First-principles data

Calculations on LuCuC in P42/mmc, no. 131 with r2SCAN yield a mean atomic volume of 14.8 Å³ per atom.
With PBEsol, we obtain for CaZn3In in Fmm2, no. 42 a mean atomic volume of 20.1 Å³ per atom.
Calculations on Ru2PtAg in R3m with r2SCAN yield a mean atomic volume of 14.9 Å³ per atom.
Calculations on cubic Ca3PCl3 with HSE06 yield a mean atomic volume of 26.5 Å³ per atom. As measured, Ca3PCl3 (Pm-3m) has a volume of 26.22 Å³/atom (diffraction).
With PBEsol, we obtain for RbFeS2 in C2/c, no. 15 a mean atomic volume of 24.0 Å³ per atom.
With HSE06, we obtain for AgCuAlGaSe2Te2 in C2, no. 5 a mean atomic volume of 26.3 Å³ per atom.
With LDA, we obtain for Y2Co3Rh in R-3m, no. 166 (remark: not the ground state; doubtful) a mean atomic volume of 14.5 Å³ per atom.
With MACE-MPA-0 (machine-learned potential), we obtain for PbTe2 in Pnnm, no. 58 a mean atomic volume of 40.0 Å³ per atom.
With MACE-MPA-0 (machine-learned potential), we obtain for Ta2Co5NiAl4 in I4/mmm, no. 139 a mean atomic volume of 12.6 Å³ per atom.
With r²SCAN+D3(BJ)-ATM, we obtain for SnTeS4 in P2/m, no. 10 a mean atomic volume of 24.1 Å³ per atom.
With PBEsol, we obtain for V2CSn MAX phase a mean atomic volume of 13.2 Å³ per atom.
With r²SCAN+rVV10, we obtain for CoPtSe4 in P2/m, no. 10 a mean atomic volume of 19.1 Å³ per atom.